LDA run on Sc4RhCo3 (P4/mmm) (remark: doubtful: the average over energy may be far from the value at the Fermi level itself, and can even change the other way) finished: density of states within about 0.2 eV of the Fermi energy = 0.483 states/eV per atom
HSE06 run on diniobium carbide (P-3m1), -1% biaxial strain in the (11-20) plane finished: density of states within about 0.2 eV of the Fermi energy = 0.237 states/eV per atom, Fermi velocity averaged over the Fermi surface = 3.980 10⁵ m/s, E_strained − E_unstrained = 4.058 meV per atom, average in-plane stress (tensile positive) = -4.990 GPa
PBEsol run on Pt7Ni4 (P-1), +2% biaxial strain in the (010) plane finished: mean atomic volume = 13.8 Å³/atom
r2SCAN run on H6InGaN2F6 (Cm), +1% biaxial strain in the (001) plane finished: mean atomic volume = 10.0 Å³/atom
HSE06 run on Cu2ZnGeTe4 (I-42m) finished: calculated band gap Eg = 0.39 eV
PET-OMAD-S (machine-learned potential) run on Pb2Sn2S3Se (R-3m) finished: lowest zone-centre optic mode frequency (negative when imaginary) = 37.38 1/cm
HSE06+D3(BJ) run on CuC4P3 (Ima2) finished: calculated band gap Eg = 0.00 eV
LDA run on C5FeSe5 (C2/c) (remark: doubtful: it includes the strain energy of another functional's geometry) finished: formation energy from the elements = 1.14 eV/atom
r2SCAN run on VIr4Pd3 (I4/mmm), on the lattice of VIr4Ni3 finished: elastic stiffness coefficient c33 = 674.0 GPa, elastic stiffness coefficient c44 = 288.3 GPa, isotropic Poisson ratio (VRH) = 0.316, vL (polycrystal) = 6.385 km s⁻¹, isotropic aggregate VS = 3.314 km s⁻¹, elastic Debye temperature θD = 473.5 K
LDA run on RhPd7 (Fm-3m) finished: calculated band gap Eg = 0.00 eV
v2-sregTM run on nickel antimonate (Cmmm) finished: total magnetic moment per atom = 0.22 μ_B/atom
HSE06+D3(BJ) run on carbon ditelluride (Pbcn), at 1 GPa finished: mean atomic volume = 28.1 Å³/atom
LDA run on Pb2Cr3As2O2 (I-4m2), -2% biaxial strain in the (001) plane finished: total magnetic moment per atom = 0.37 μ_B/atom
MACE-MPA-0 (machine-learned potential) run on Zr2CoRh (Cmmm) finished: lowest zone-centre optic mode frequency (negative when imaginary) = 60.30 1/cm
optPBE-vdW run on NaNdO2 (R-3m), at 3 GPa (remark: doubtful: the cells may be in different spin or electronic states, so their differences needn't come from the stated change) finished: maximum site-projected spin moment = 2.836 μ_B
r2SCAN run on TiIrRhIn (I-4m2) finished: formation energy from the elements = -0.73 eV/atom
r2SCAN run on Ta2RuPt (Cmmm), -1.6% uniaxial strain along [001] finished: d_max from Pt to its first coordination shell = 2.908 angstrom, strain averaged over the two transverse directions = 0.594 %
PBEsol run on Pd6CuAu (P2/m), on the lattice of Ni6CuAu finished: calculated band gap Eg = 0.00 eV
r²SCAN+rVV10 run on Sn5S7 (P-3m1), +1.6% biaxial strain in the (0001) plane (remark: doubtful) finished: E_strained − E_unstrained = 3.521 meV per atom
r2SCAN run on NiMn2TiO6 (R3) finished: incompressibility = 194 GPa
Hartree-Fock run on YCuSTe (P21/c), +2.25% shear strain between [010] and [100] finished: calculated min. direct gap = 6.696 eV
PBEsol run on EuSrTi2O6 (I-42m) finished: density of states within about 0.2 eV of the Fermi energy = 1.070 states/eV per atom, spin polarisation of the electronic states near the Fermi level = 86.95 %, maximum site-projected spin moment = 6.430 μ_B
PBEsol run on BeHg3S4 (P-43m) finished: orientationally averaged effective hole mass (harmonic average) = 0.876 m_0, 50th-percentile optical transition energy = 3.920 eV
PBEsol run on Cu2Ag6In (Immm) finished: mean atomic volume = 16.0 Å³/atom
r2SCAN run on NiAs-type BaO (P63/mmc), -3% biaxial strain in the (10-10) plane, other dimensions held finished: calculated band gap Eg = 2.83 eV [expt.: unstrained BaO (Fm-3m): band gap = 4.2 eV (single crystal)]
PET-OMat-S (machine-learned potential) run on Ti2Au3 (Cmcm) finished: shear modulus (VRH average) = 44.89 GPa, E_Hill = 121.7 GPa, isotropic Poisson ratio (VRH) = 0.356, vL (polycrystal) = 3.885 km s⁻¹, isotropic aggregate VS = 1.839 km s⁻¹, elastic Debye temperature θD = 238.8 K
r2SCAN run on Cu2Al9 (P21/c), +2.25% shear strain between [010] and [100] finished: density of states within about 0.4 eV of the Fermi energy = 0.318 states/eV per atom, shearing stress = 0.665 GPa
r2SCAN run on La4Rh4InPb (C2/m), on the lattice of La4Rh4InGa finished: mean nearest-neighbour distance = 2.763 angstrom, average Pb-site bond length (4 nearest neighbors) = 2.774 angstrom
HSE06+D3 run on C4H4N8O2 (P21/c), +2.4% uniaxial strain along [001], other dimensions held finished: calculated min. direct gap = 3.601 eV, orientationally averaged effective hole mass (harmonic average) = 4.426 m_0, E_strained − E_unstrained = 0.012 meV per atom, uniaxial stress (+ tensile, − compressive) = 0.556 GPa
HSE06 run on LuGaH4F2 (I4/mmm) (remark: doubtful: it includes the strain energy of another functional's geometry) finished: formation energy from the elements = -1.19 eV/atom
MACE-MPA-0 (machine-learned potential) run on LaScO2Se (Cmcm), +3.6% uniaxial strain along [100] finished: E_strained − E_unstrained = 10.68 meV per atom, uniaxial stress (+ tensile, − compressive) = 5.239 GPa
HSE06 run on ordered In0.8Ga0.2As (I-4) finished: calculated band gap Eg = 0.53 eV [expt.: In0.8Ga0.2As (alloy, zinc blende, F-43m): band gap = 0.51 eV (film, 300 K, photoluminescence)]